DFT results

- diamond-cubic Ge (Fd-3m): r2SCAN calculated smallest direct gap 0.306 eV
- Si6GeC5 (P31m), -1% biaxial strain in the (0001) plane: LDA calculated smallest direct gap 1.412 eV
- Sr2PbTi3O9 (P4/mmm), at 4 GPa: HSE06 calculated smallest direct gap 3.376 eV
- GaB5N6 (P-62m), -2.4% biaxial strain in the (11-20) plane, other dimensions held: rev-vdW-DF2 calculated smallest direct gap 3.880 eV
- rhombohedral BaTiO3 (R3m), +3% uniaxial strain along [0001]: GW (G0W0@PBE) calculated smallest direct gap 4.433 eV; vs measured: unstrained BaTiO3 (P4mm): smallest direct gap = 3.05 eV (298 K, optical absorption)
- AlN (P6_3/mmc): PBEsol+D3 calculated smallest direct gap 5.135 eV; vs measured: AlN (F-43m): smallest direct gap = 5.93 eV (film, spectroscopic ellipsometry)
- rock-salt RbCl, on the lattice of KCl: GW (G0W0@LDA) calculated smallest direct gap 8.041 eV; vs measured: unstrained RbCl (NaCl type, Fm-3m): band gap = 8.2 eV
- Na2PtCl6 (Fm-3m): GW (G0W0@PBE) calculated smallest direct gap 3.756 eV